Calculated properties

Task: estimate the PET-MAD-S 1.6 (machine-learned potential) result for ordered MgSe0.75Te0.25 in No. 8.
Answer: K0 44 GPa

Q: What does r²SCAN+SOC give for tantalum trialuminide in No. 123?
A: The average Fermi velocity is 6.368 10⁵ m/s.

Q: What does DFT (LDA) give for LiScPd2 in No. 123 (remark: doubtful: the cell and its end members may not have kept one structure)?
A: The formation energy referenced to the Pm-3m phases of ScPd and LiPd is -94.75 meV/atom.

Q: What does DFT (r2SCAN) give for CsRbCaH4 in No. 107?
A: The lowest Γ-point phonon frequency excluding acoustic modes (imaginary reported as negative) is 53.79 cm^-1, the average high-frequency dielectric constant is 2.907, the static refractive index n(0) averaged over directions is 1.705 and the optical birefringence (extraordinary minus ordinary) is -0.014.

Task: estimate the SevenNet-l3i5+D3(BJ) (machine-learned potential) result for KAuO2 in C2/m.
Answer: enthalpy of formation -0.81 eV atom⁻¹

Task: estimate the DFT (r2SCAN) result for 3R β-CuCNS in R3m (remark: without LO-TO splitting).
Answer: highest phonon wavenumber at q = 0 (without LO–TO splitting) 2200 cm^-1
In experiments on it, the highest zone-centre phonon is 2173 cm⁻¹ (3-layer polytype, powder, Raman).

Task: estimate the DFT (LDA) result for SrGa2SiN4 in No. 121 (remark: doubtful: it includes the strain energy of another functional's geometry).
Answer: enthalpy of formation -0.93 eV atom⁻¹

Task: estimate the vdW-DF2 result for ZrPtS3Te in No. 156.
Answer: enthalpy of formation -0.85 eV atom⁻¹

Q: What does DFT (r2SCAN) give for Ti2V3Pd in No. 166?
A: The near-Fermi-level density of states (DOS, window half-width ≈ 0.2 eV) is 0.832 states/eV per atom.

Q: What does HSE12s give for LaAgSi2 in Cmcm?
A: The average volume per atom is 20.4 Å3/atom.

Task: estimate the r²SCAN+SOC result for Ti4ZnC2S in No. 187.
Answer: enthalpy of formation -1.05 eV atom⁻¹

Task: estimate the DFT (LDA) result for Ti4GaGe in No. 123.
Answer: near-Fermi-level density of states (DOS, window half-width ≈ 0.2 eV) 0.680 states/eV per atom